Cd2CuP2O8 (space group P-1), (001) slab, 19.5-Å-thick slab; r2SCAN+D3(BJ)-ATM; maximum site-projected spin moment 0.703 Bohr magnetons
Mg3Rh3In (space group R-3m); r2SCAN+D3(BJ)+SOC; electronic DOS in a window of about ±0.4 eV centered on the Fermi energy 0.286 states/eV per atom
NaLa2FeO6 (space group R-3), Mn_Fe, substitution level 1/4; DFT-HSE06 (remark: doubtful: the cell isn't fully relaxed); theoretical max. energy gap near EF 2.257 eV; theoretical ε(lowest unoccupied) − ε(highest occupied) 0.311 eV; total magnetic moment per cell 13 Bohr magnetons; maximum site-projected spin moment 2.746 Bohr magnetons
C3N (space group Cmmm), neutral C-on-N antisite, 32-atom cell; HSE06+D3(BJ) (remark: doubtful: differences from other cells or methods may come from unequal k-meshes, smearings or other settings); maximum site-projected spin moment 0.000 Bohr magnetons
SrHgO2, (11-20) film, about 12 Å thick, with Mg for the outermost Hg; DFT-PBEsol; nearest-neighbor distance averaged over all atoms 2.051 Å; z_max − z_min of the atomic positions 9.236 Å; first-neighbor distance from a substitutional site to the film's host atoms 1.825 Å
SrFe2NAs (space group Cmcm), (100) surface, 7.7 Å film; HSE12s; magnetization M 1.36 Bohr magnetons per atom
Ga3Al11ZnP6As9 (space group Cm); DFT-HSE06; theoretical max. energy gap near EF 2.052 eV; theoretical ε(lowest unoccupied) − ε(highest occupied) 0.000 eV
Pt5AlSi (space group P4/mmm), Zn substituting for Al, 1 in 4; DFT-r2SCAN; electronic DOS in a window of about ±0.4 eV centered on the Fermi energy 0.472 states/eV per atom
Hf2TaIr (space group P4/mmm), neutral V_Ir, 32-atom supercell, referenced to the pure elements; DFT-HSE06 (remark: doubtful: it includes the strain energy of another functional's geometry); defect formation energy 2.39 eV
BeCd3S2Te2 (space group R3m), (11-20) surface, 8.4 Å film; DFT-HSE06; valence band maximum below the vacuum level 6.08 eV
Fe3Ni3Pt8In2 (space group Fmm2); DFT-PBEsol; electronic DOS in a window of about ±0.4 eV centered on the Fermi energy 0.766 states/eV per atom; spin polarization near EF -33.84 %; maximum site-projected spin moment 3.087 Bohr magnetons; excess enthalpy over a mechanical mixture of Pmmm Fe3Pt4In and Pmmm Ni3Pt4In -44.46 meV atom⁻¹
Sc6Zn5Si (space group Cmmm); DFT-r2SCAN; electronic DOS in a window of about ±0.4 eV centered on the Fermi energy 0.636 states/eV per atom
ordered Cs0.5K0.5MgSb0.25As0.75 (space group I4mm); DFT-HSE06; formation enthalpy -0.73 eV per atom
Ba2SnTe3 (space group C2/c), (001) slab, 4.5-Å-thick slab; HISS (remark: doubtful: it includes the strain energy of another functional's geometry); γ_surf 0.39 J/m²
ordered Sc4FeIn0.5Ga2.5 (space group I4/mmm); PET-OMat-S (machine-learned potential); Voigt–Reuss–Hill shear modulus 43.63 GPa; isotropic Young's modulus in the Voigt–Reuss–Hill (VRH) scheme 111.3 GPa; maximum zone-centre phonon frequency ω_max of the modelled cell 307.0 cm⁻¹; excess enthalpy over a mechanical mixture of P4/mmm Sc4FeGa3 and P4/mmm Sc4FeIn3 6.103 meV atom⁻¹; Poisson's ratio (Hill) 0.275; longitudinal wave velocity of the polycrystalline aggregate 5.178 km s⁻¹
SrIr2Zn (space group R-3m), Pt_Ir, substitution level 1/16; DFT-r2SCAN; ΔE_sub -0.78 eV
ordered Hf1.5Zr0.5BiP (space group P3m1), Ta_Zr, substitution level 1/4; DFT (LDA); electronic DOS in a window of about ±0.4 eV centered on the Fermi energy 0.298 states/eV per atom
CsPS3 (space group Immm); DSH; theoretical band gap Eg 4.42 eV
Ti7PtAg4 (space group C2/m); DFT-PBEsol (remark: doubtful); magnetization M 0.28 Bohr magnetons per atom
ordered SrZnGe0.5Sn0.5 (space group P-6m2); DFT-PBEsol; elastic stiffness constant C33 51.22 GPa; elastic stiffness constant C44 31.79 GPa; Poisson's ratio (Hill) 0.213; longitudinal wave velocity of the polycrystalline aggregate 4.075 km s⁻¹; shear sound speed (polycrystalline) 2.461 km s⁻¹; Debye temperature derived from elastic moduli 275.0 K
Ta2Nb3C4 (space group C2/m), neutral Nb_i, 27 atoms/cell; DFT-PBEsol; electronic DOS in a window of about ±0.4 eV centered on the Fermi energy 0.393 states/eV per atom
chalcopyrite CuGaTe2, Al_Ga, substitution level 1/10; HSE12; theoretical max. energy gap near EF 1.822 eV; theoretical ε(lowest unoccupied) − ε(highest occupied) 1.822 eV [experiment: undoped CuGaTe2 (I-42d): band gap 1.24 eV (at about 300 K)]
ZrTeHI (space group R3m), 2D sheet, 1L; DFT (LDA); mh* (harmonic average over directions) 0.711 mₑ
MgTiAuAg (space group F-43m); DFT-PBEsol; theoretical band gap Eg 0.00 eV
Zr3PdZn2 (space group P4/mmm), (110) slab, 9.4-Å-thick slab; PET-OMat-S (machine-learned potential); γ_surf 1.43 J/m²
ordered W0.5Mo0.5S0.5Se1.5 (space group P2/m); HSE03; theoretical max. energy gap near EF 1.162 eV; theoretical ε(lowest unoccupied) − ε(highest occupied) 1.162 eV
LaCoSb2 (space group P4/nmm), (100) slab, 6.5-Å-thick slab; PBEsol+SOC; magnetization M 0.30 Bohr magnetons per atom
MnNi2Zn (space group Fm-3m), (110) slab, 6.0-Å-thick slab; r2SCAN+rVV10; magnetization M 1.22 Bohr magnetons per atom
KFeAgF6 (space group C2), neutral V_F (site 1 of 3), 27 atoms/cell; DFT-r2SCAN; total magnetic moment per cell 13 Bohr magnetons; maximum site-projected spin moment 4.089 Bohr magnetons
Cs2RuO2Cl4 (space group I4/mmm), (101) slab, 11.6-Å-thick slab; DFT-HSE06; theoretical band gap Eg 3.24 eV
Sn3Ge8Si (space group P3m1), Al substituting for Si, 1 in 4; MACE-MPA-0 (machine-learned potential); ΔE_sub -0.18 eV
Cu8In (space group I4/mmm); rev-vdW-DF2; electronic DOS in a window of about ±0.2 eV centered on the Fermi energy 0.313 states/eV per atom